First-principles data

According to HSE, GaMo₂C MAX phase (P6₃/mmc) has an electronic DOS in a window of about ±0.4 eV centered on the Fermi energy of 0.442 states/eV per atom.
At the GGA-PBEsol level, ordered In₀.₂₅Ga₀.₇₅P₀.₅As₀.₅ (Cm) shows a direction-averaged hole mass m_h (harmonic mean) of 0.152 m_0 and an In₂PAs–Ga₂PAs mixing energy (Pmc21 endmembers as reference) of 22.25 meV per atom.
At the HSE level, the V_{Sb}× defect in IrSc₆Sb₂ (P31m) (27-atom supercell, referenced to the pure elements) (remark: doubtful: it includes the strain energy of another functional's geometry) shows a ΔE_f of 3.8 eV.
According to r²SCAN, the Mo_{Ti} defect in V₇Ti (R3̄m) (site fraction 1/4) (remark: doubtful: it includes the strain energy of another functional's geometry) has a substitution energy of -0.8 eV.
According to r²SCAN, the (0001) surface of corundum-type In2O3 (R-3c) (4.9 Å film) has an ionization potential (IP) of 5.7 eV. In the lab, In2O3 (Ia-3) shows an ionisation energy of 8.15 eV.
According to HISS, the (101) surface of CaWO4 (I41/a) (9.5 Å film) has an electron affinity (EA) of 1.1 eV.
According to TASK, the V_{Sr}× defect in ordered Sr₀.₅Ca₀.₅Ni₂Sn (P6̄m2) (periodic cell with 32 atoms) has an electronic DOS in a window of about ±0.4 eV centered on the Fermi energy of 0.606 states/eV per atom.
According to r²SCAN, the P_{Se} defect (site 2 of 3) in Pb₅Mg₂S₄Se₃ (Cm) (site fraction 1/9) has a substitution energy of 2.2 eV.
According to HSE, SrCaAg2O4 (P-1) has a computed band gap E_g of 1.5 eV.
At the HSE level, the V₂Sc (101) surface (I4/mmm) (film 9.0 angstroms in thickness) shows a computed band gap E_g of 0.0 eV.
At the optB88-vdW level, Pd₂ScLa (P4/mmm) shows an electronic DOS in a window of about ±0.4 eV centered on the Fermi energy of 0.891 states/eV per atom.
According to HSE, the (001) surface of ThPt2 (I4/mmm) (7.2 Å film) has a computed band gap E_g of 0.0 eV. Experiment gives bulk ThPt2 (I4/mmm) a band gap of 0 eV (metallic, no gap).
At the HSE level, Y₂Mg₆Ca (P3̄1m) shows an electronic DOS in a window of about ±0.4 eV centered on the Fermi energy of 0.684 states/eV per atom.
At the r2SCAN+D3(BJ) level, ordered Ta₀.₅Nb₀.₅S₂ (C2/m) shows a computed band gap E_g of 0.0 eV.
According to r²SCAN, InPbCsBrCl₅ (P1) has an atomic volume of 38 Å³/atom.
According to HSEsol, N substituting for O in Sc3ZnO (P63/m) (1 in 6) has an electronic DOS in a window of about ±0.4 eV centered on the Fermi energy of 0.605 states/eV per atom.
According to r2SCAN+rVV10, the V_{W}× defect in Co₉WTa₂ (P4/mmm) (periodic cell with 48 atoms) has an electronic DOS in a window of about ±0.4 eV centered on the Fermi energy of 0.935 states/eV per atom.
At the HSE03 level, the Al₂Ru (010) surface (Fddd) (film 6.0 angstroms in thickness) shows a computed band gap E_g of 0.0 eV. Experiment gives bulk Al2Ru (Fddd) a band gap of 0.3 eV (polycrystal, 95% dense, Arrhenius fit of resistivity above 500 K).
According to WC, the Hg_{Al} defect (site 1 of 5) in titanium trialuminide (TiAl₃) (I4/mmm) (with 8.33% mercury) has an electronic DOS in a window of about ±0.4 eV centered on the Fermi energy of 0.443 states/eV per atom.
At the MACE-MPA-0 (machine-learned potential) level, PtPdTa₆ (Pm3̄) shows a shear sound speed (polycrystalline) of 2.300 km/s and an elastic Debye temperature θ_D of 298.9 K.
According to r2SCAN+D3(BJ), Sn₄TiSe₁₀ (P3̄m1) has an E_form of -0.6 eV/atom.
At the HSE level, Hf2CuGa (Fm-3m) (remark: doubtful: it includes the strain energy of another functional's geometry) shows an E_form of -0.3 eV/atom.
At the r²SCAN level, Nb2Rh (I4/mcm) shows an electronic DOS in a window of about ±0.2 eV centered on the Fermi energy of 0.778 states/eV per atom.
According to PBEsol+D3(BJ), the Ga_{Sb}× defect in GaCa₄Sb (P4/mmm) (24-atom supercell, referenced to the pure elements) (remark: doubtful: it includes the strain energy of another functional's geometry) has a ΔE_f of 2.3 eV.